La2Ni3 (Cmce) (+1% uniaxial strain along [001]) was studied in GGA-PBEsol, where its theoretical band gap equals 0.00 eV.
Within DFT-LDA, ordered Cd0.25Hg0.75Te (I-42m) (-2% biaxial strain in the (100) plane) is found to have a theoretical band gap of 0.00 eV.
Within BLYP, Lu3InC (Pm-3m) (+1.6% biaxial strain in the (110) plane) is found to have a theoretical band gap of 0.00 eV.
La4Sc4Ge4CN (Cmmm) (+1.6% uniaxial strain along [100]) was studied in GGA-PBEsol, where its volume equals 22.1 Å³ per atom.
ordered Cs0.5K0.5InPb (P4mm) was studied in r²SCAN, where its volume equals 38.5 Å³ per atom.
Within v2-sregTM, BaMg2La (Fm-3m) (on the lattice of CaMg2La) is found to have a density of states within about 0.2 eV of the Fermi level of 1.066 states/eV per atom and a mean Fermi velocity of 3.518 10⁵ m/s.
Within r²SCAN, Nb3Co8Pt (P3m1) (at 12 GPa) is found to have a net moment of 0.81 μB per atom.
Within TM, CrB3 (R-3m) is found to have a density of states within about 0.2 eV of the Fermi level of 0.357 states/eV per atom.
Within DFT-LDA, PdTeO3 (P21/m) is found to have a hole mass (harmonic mean over directions) of 1.491 m_e.
Within GGA-PBEsol, V2NiRh (Cmcm) (+1% uniaxial strain along [100]) is found to have a volume of 12.4 Å³ per atom.
Hf3Ta2WN6 (P3m1) (+3% uniaxial strain along [11-20], other dimensions held) was studied in r²SCAN, where its reflectance at 589 nm equals 40.45 %, its refractive index at 589 nm equals 2.924, its extinction coefficient at 589 nm equals 2.059, its refractive index at 193 nm equals 2.529 and its extinction coefficient at 193 nm equals 1.588.
Ti2RuNiBi2 (I-42d) (on the lattice of Zr2RuNiBi2) was studied in HSE, where its theoretical band gap equals 0.64 eV.
Within PET-OMAD-S+D3(BJ) (machine-learned potential), C13H10N4Te5 (C2) (+1.5% biaxial strain in the (010) plane) (remark: doubtful: it relaxed to a cell whose proportions differ from the given one's by over 8%) is found to have an energy relative to the unstrained cell of 0.560 meV/atom and a mean in-plane stress, positive in tension of 0.362 GPa.
Within DFT-LDA, C14 ZrMn2 (P63/mmc) (spins ferromagnetic) is found to have an energy of formation of -0.21 eV per atom. Measurements on ZrMn2 (P63/mmc) find a formation enthalpy of -74.1 kJ/mol, or -0.256 eV/atom (powder, high-temperature direct synthesis calorimetry).
KPH (P1) (+3% uniaxial strain along [100]) was studied in G0W0+BSE, where its binding energy of the lowest direct exciton equals 0.924 eV, its energy of the lowest bright exciton equals 2.976 eV and its refractive index at 589 nm with excitons equals 1.991.
Within r²SCAN, Zn2OCl2 (Fddd) is found to have a volume of 16.9 Å³ per atom.